{"formula": "ordered Sn0.25Ge0.375Si0.375", "sg": "#160", "xc": "DFT-PBEsol", "remark": "doubtful", "density of states within about 0.2 eV of the Fermi level [states/eV per atom]": 0.052}
{"formula": "Ga-I", "case": "ε_biax = -2.4% in the (001) plane", "xc": "DFT (LDA)", "density of states within about 0.2 eV of the Fermi level [states/eV per atom]": 0.207}
{"formula": "Ga6Sb5Bi", "sg": "P-4m2", "xc": "DFT-PBE", "elastic constant C44 [GPa]": 33.74}
{"formula": "Ni2GeO4", "sg": "#227", "case": "collinear AFM, moments changing sign from one (001) plane to the next", "xc": "DFT-PBEsol", "magnetic moment [μB per atom]": 0.00}
{"formula": "wurtzite CdSe", "sg": "#186", "xc": "DFT (LDA)", "volume [Å³ per atom]": 27.6, "measured": "volume = 28.05 Å³/atom (diffraction)"}
{"formula": "AuInSe2", "sg": "#156", "xc": "DFT-PBEsol", "formation energy [eV per atom]": -0.21}
{"formula": "tetragonal CaTiO3 perovskite", "case": "uniaxially strained by -2% along [110]", "xc": "DFT-r2SCAN", "lattice constant a [Å]": 5.325, "lattice constant c [Å]": 7.839, "density [g/cm³]": 4.063, "mean distance to the nearest neighbour [Å]": 2.035, "shortest distance from O to its first shell of neighbours [Å]": 1.919, "longest distance from O to its first shell of neighbours [Å]": 1.960, "measured": "unstrained CaTiO3 (perovskite, orthorhombic, Pnma): density = 4.01 g/cm³; unstrained CaTiO3 (tetragonal I4/mcm): a = 5.498, c = 7.783 Å (high-temperature phase, above 1498 K transition)"}
{"formula": "BiSb3S6", "case": "freestanding sheet", "xc": "revPBE", "ionization energy [eV]": 5.69}
{"formula": "CePbGa2O6", "sg": "#155", "case": "-2.25% strain along [0001], no Poisson relaxation", "xc": "MACE-MPA-0 (machine-learned potential)", "energy relative to the unstrained cell [meV/atom]": 5.023, "uniaxial stress, positive in tension [GPa]": -6.005}
{"formula": "ordered Nb0.5Ta0.5SSe", "sg": "#156", "xc": "rev-vdW-DF2", "volume [Å³ per atom]": 20.8}
{"formula": "TiVO4", "sg": "#65", "case": "uniaxially strained by -1% along [010]", "xc": "DFT-PBE", "density of states within about 0.2 eV of the Fermi level [states/eV per atom]": 0.513, "spin polarisation near the Fermi level [%]": 99.77, "largest spin moment on one atom [μB]": 0.952, "energy relative to the unstrained cell [meV/atom]": 1.421, "uniaxial stress, positive in tension [GPa]": -3.913}
{"formula": "Fe4RhCo3", "sg": "#123", "case": "at 9 GPa", "xc": "DFT-PBEsol", "density of states within about 0.2 eV of the Fermi level [states/eV per atom]": 0.832, "spin polarisation near the Fermi level [%]": -60.16, "largest spin moment on one atom [μB]": 2.771}